## orthorhombic O5UW [Pcca]
r²SCAN results
bulk modulus B0: 143 GPa

## hexagonal AsBeNa [P6_3/mmc]
r2SCAN+rVV10 results
bulk modulus B0: 49 GPa

## rhombohedral B2LuO6Sc [R-3]
r²SCAN results
bulk modulus B0: 168 GPa

## monoclinic CoGe2Sc2 [C2/m]
r²SCAN results
bulk modulus B0: 111 GPa

## pyrochlore Mn2O7Tm2
r²SCAN results
bulk modulus B0: 223 GPa

## GdRhTe [Pnma]
r²SCAN results
bulk modulus B0: 80 GPa

## α-AgGaO2 [R-3m]
r²SCAN results
bulk modulus B0: 160 GPa
experiment: bulk modulus 169 GPa (3-layer polytype, powder, synchrotron XRD to 9.7 GPa)

## tetragonal InMg4Ni [P4/mmm]
r²SCAN results
bulk modulus B0: 53 GPa

## orthorhombic MoScSi [Pnma]
r²SCAN results
bulk modulus B0: 150 GPa

## Y6CdIn5 [Immm]
r²SCAN results
bulk modulus B0: 62 GPa

## Mg3ZnO4 [Cm]
r²SCAN results
bulk modulus B0: 130 GPa

## tetragonal Fe2LaO7Sr2 [I4/mmm]
r2SCAN+U results
bulk modulus B0: 151 GPa